Cu2 S4 Ta1 Tl1 (space group Ama2, #40), ε$_{biax}$ = +1.2% in the (001) plane by PBEsol => E$_{strain}$ 0.464 meV atom⁻¹, mean in-plane stress σ$_∥$ (positive = tensile) 0.409 GPa
As1 Ga7 P6 (space group Imm2, #44), [100] axis strained by +2%, remaining dimensions unchanged by MACE-MPA-0 (machine-learned potential) => E$_{strain}$ 3.620 meV atom⁻¹, tension-positive uniaxial stress 2.683 GPa
Sr2HfTiO6 (space group P4/mmm), at 3 GPa by PBEsol => V/N 12.6 A^3/atom
Ba3 O7 V2 (space group I4/mmm, #139) by PBE+U => magnetic moment 0.00 μ_B/atom
TaRu (space group P4/mmm), +3.6% uniaxial strain along [100] by PBE => lattice parameter c 3.362 Å, ρ 14.52 g/cm³, avg. NN distance r$_{NN}$ 2.762 Å, minimum first-shell distance around Ru 2.762 Å, maximum first-shell bond length around ruthenium 3.362 Å, mean strain normal to the load axis -1.327 % [experiment: unstrained TaRu (L1_0, P4/mmm): density 14.83 g/cm³; unstrained TaRu (P4/mmm): a = 3.02, c = 3.37 Å (diffraction)]
Mo2 Se7 Te1 W2 (space group P3m1, #156) by LDA => calculated direct band gap 0.995 eV
NbSb2 (space group C2/m), -0.8% biaxial strain in the (010) plane by r2SCAN => density of states within about 0.2 eV of the Fermi energy 0.133 states/eV per atom, E$_{strain}$ 2.211 meV atom⁻¹, mean in-plane stress σ$_∥$ (positive = tensile) -1.816 GPa
CoAuSn8 (space group C222), on the lattice of PdAuSn8 by PBEsol => avg. NN distance r$_{NN}$ 2.710 Å, avg. NN distance at the Co site (8 neighbors) 2.692 Å
Hf1 O8 Zr3 (space group P$\bar{4}$m2, #115) by PBE => V/N 11.5 A^3/atom
MgCdGe2O6 (space group R3) by PET-MAD-S 1.6 (machine-learned potential) => lowest zone-centre optic mode frequency (negative when imaginary) 137.4 cm^-1
B32 LiIn by PBE => density of states within about 0.2 eV of the Fermi energy 0.208 states/eV per atom, average band velocity magnitude at E$_F$ 6.284 10⁵ m/s
Nb1 O6 Sr2 Zr1 (space group P4/mmm, #123), P = 10 GPa by PET-OMat-S (machine-learned potential) => V/N 13.4 A^3/atom
cinnabar (HgS) (space group P3221), -2.25% biaxial strain in the (10-10) plane by GW (G0W0 from PBE) => calculated bandgap 1.81 eV [experiment: unstrained HgS (P3221): band gap 2.0 eV]
Al3 In2 P5 (space group R3m, #160) by PBE => calculated direct band gap 1.615 eV
diamond-cubic Ge (space group Fd-3m) by GFN1-xTB (tight binding) => density of states within about 0.2 eV of the Fermi energy 0.022 states/eV per atom, shear modulus (VRH average) 32.76 GPa, polycrystalline Young's modulus (Hill) 84.93 GPa, ΔE relative to Pm$\bar{3}$m -362.7 meV atom⁻¹, Poisson's ratio from the Hill-averaged bulk and shear moduli 0.296, hardness (Vickers, empirical estimate) 4.947 GPa [experiment: shear modulus 54.8 GPa, Young's modulus 131.6 GPa (isotropic aggregate from single-crystal elastic data), Poisson's ratio 0.27 (diamond, 300 K), microindentation hardness 800 kgf/mm² (single crystal)]
Fe5 Ni3 Pt2 (space group P4/mmm, #123) by PBEsol => lattice constant a 2.592 Å, lattice parameter c 17.74 Å, ρ 11.78 g/cm³, avg. NN distance r$_{NN}$ 2.515 Å, minimum first-shell distance around Pt 2.592 Å, maximum first-shell bond length around platinum 2.656 Å
Co1 Fe1 Ge1 Si1 (space group P2$_1$, #4), ε$_{biax}$ = +1.5% in the (001) plane by PET-OMat-S (machine-learned potential) => V/N 11.9 A^3/atom
In2GaAlSb4 (space group P-4m2), +2% uniaxial strain along [001] by PBEsol => V/N 31.9 A^3/atom
Ga1 Pb1 V6 (space group Pm$\bar{3}$, #200) by PBEsol => formation energy from the elements 0.02 eV atom⁻¹
ZnIn$_2$Se$_4$ (zinc indium selenide) (space group I$\bar{4}$, #82), ε$_{biax}$ = -1% in the (001) plane by PET-OMAD-S (machine-learned potential) => V/N 26.2 A^3/atom [experiment: unstrained ZnIn2Se4 (I-4): volume 26.60 Å³/atom (diffraction)]
Al1 In3 N4 (space group P3m1, #156), cell parameters taken from Ga$_3$AlN$_4$ by PBEsol => lowest zone-centre optic mode frequency (negative when imaginary) -49.01 cm^-1
MnP-type nickel monogermanide, ε$_{biax}$ = -1.2% in the (001) plane by PBE => V/N 13.8 A^3/atom [experiment: unstrained NiGe (Pnma): volume 13.40 Å³/atom (diffraction)]
MgHfO3 (space group Cmce) by PBEsol => hole conductivity effective mass (directional harmonic mean) 1.422 m_0
Cd1 Cs1 Se3 Y1 (space group Cmcm, #63), ε$_{biax}$ = -2% in the (010) plane by PBE => calculated direct band gap 2.044 eV [experiment: Cd1 Cs1 Se3 Y1 (Cmcm): optical gap 2.54 eV (for light along the 11.1 Å axis, at an unstated temperature, by optical absorption, on a single crystal)]
Cs1 I6 Rb1 Sn1 (space group F$\bar{4}$3m, #216) by r2SCAN (remark: doubtful: it includes the strain energy of another functional's geometry) => formation energy from the elements -1.21 eV atom⁻¹
Cs2NaScBr6 (space group Fm-3m), on the lattice of Cs2NaScI6 by PBEsol => avg. NN distance r$_{NN}$ 3.043 Å, avg. NN distance at the Br site (2 neighbors) 2.963 Å
Al1 Ga2 N5 Sc2 (space group I$\bar{4}$m2, #119) by PBEsol => V/N 12.3 A^3/atom
Bi1 Ge1 Mg10 (space group C2, #5) by MACE-MPA-0 (machine-learned potential) => V/N 22.9 A^3/atom
LaGa2 (space group P6/mmm), +1.5% biaxial strain in the (0001) plane by PET-OMat-S (machine-learned potential) => lowest zone-centre optic mode frequency (negative when imaginary) 41.18 cm^-1
Nb2 P3 Ta1 (space group Fdd2, #43) by MACE-MPA-0 (machine-learned potential) => formation energy from the elements -0.94 eV atom⁻¹
C5 Si3 Ti2 (space group P3m1, #156) by PET-OMat-S (machine-learned potential) => shear modulus (VRH average) 90.28 GPa, polycrystalline Young's modulus (Hill) 232.3 GPa, C11 345.5 GPa, C12 96.62 GPa, C13 101.1 GPa, C33 341.8 GPa
Ga3N2As (space group P3m1), -0.5% biaxial strain in the (0001) plane by PBEsol => density of states within about 0.2 eV of the Fermi energy 0.157 states/eV per atom, E$_{strain}$ 0.718 meV atom⁻¹, mean in-plane stress σ$_∥$ (positive = tensile) -1.114 GPa